According to PET-OMAD-S (machine-learned potential), Be3CdCu3S7 [#160] has a formation energy of -0.58 eV per atom.

According to HSEsol, Al2CoIr [#123] (+3% biaxial strain in the (001) plane) has a net magnetic moment of 0.13 μB per atom.

According to DFT (r2SCAN), Cu4S4Zr [#121] has a calculated smallest direct gap of 2.035 eV.

According to DFT (r2SCAN), CuPd2Ta [#123] has a formation energy of -0.25 eV per atom.

At the PBEsol+D3(BJ) level, C7H4I2Se [P21/m] (on the lattice of C7H4Br2Se) shows a calculated smallest direct gap of 0.607 eV.

At the DFT (r2SCAN) level, σ-AlTa2 [#136] (+3.6% biaxial strain in the (110) plane, other dimensions held) shows a density of states within about 0.4 eV of the Fermi level of 0.615 states/eV per atom, an energy relative to the unstrained cell of 54.91 meV/atom and a mean in-plane stress, positive in tension of 13.24 GPa.

According to PBEsol+DMFT, C4Nb2Ti3 [#12] has a calculated band gap of 0.00 eV.

At the vdW-DF-cx level, YCoGa5 [P4/mmm] shows a calculated band gap of 0.00 eV. In experiments on YCoGa5 (P4/mmm), the band gap is 0 eV (a metal, no gap).

According to hybrid DFT (HSE06), ScTi2VO6 [R3] (remark: doubtful) has a largest spin moment on one atom of 2.448 μB.

At the hybrid DFT (HSE06) level, Li3MgPd18Re2 [#107] (remark: doubtful: it includes the strain energy of another functional's geometry) shows a formation energy of -0.21 eV per atom.

According to PET-OMAD-S+D3(BJ) (machine-learned potential), Hg5MgSeTe5 [#156] (-1.5% uniaxial strain along [1-100]) has a volume of 31.9 Å³ per atom.

At the PET-MAD-S 1.6+D3(BJ) (machine-learned potential) level, F3InK [#146] shows an elastic constant C44 of 9.83 GPa, a Poisson's ratio (Hill average) of 0.370, a longitudinal speed of sound in a polycrystal of 3.392 km/s, a transverse speed of sound in a polycrystal of 1.541 km/s and an elastic Debye temperature of 194.5 K.